TaWMo2N2 (space group P21/m) (+3% uniaxial strain along [100]) was studied in SevenNet-0 (machine-learned potential), where its volume equals 12.5 Å³ per atom.

Experimentally, CdMg (Pmma) has a volume of 21.31 Å³/atom (diffraction). Within DFT-r2SCAN, CdMg (space group Pm-3m) is found to have a volume of 20.9 Å³ per atom.

When unstrained Cu3Sn (Pmmn) is measured, the volume is 14.05 Å³/atom (diffraction). Within DFT (LDA), ε-Cu3Sn (space group Pmmn) ((001)-plane biaxial strain: +2.4%) is found to have a volume of 13.6 Å³ per atom.

Ba2CuSe3 (space group P-6) was studied in DFT-PBE, where its volume equals 40.4 Å³ per atom.

Bi2GaTl (space group P4/mmm) was studied in DFT-PBE, where its volume equals 29.1 Å³ per atom.

Pd3IrPt2Ge3 (space group Pm) (-3% biaxial strain in the (010) plane) was studied in DFT-r2SCAN, where its volume equals 15.1 Å³ per atom.

In experiments on GaN (P63mc), the volume is 11.52 Å³/atom (diffraction). GaN (space group P-6m2) was studied in rev-vdW-DF2, where its volume equals 13.7 Å³ per atom.

In experiments on PbTe (Fm-3m), the volume is 33.60 Å³/atom (diffraction). B1 PbTe was studied in PET-OMAD-S (machine-learned potential), where its volume equals 33.4 Å³ per atom.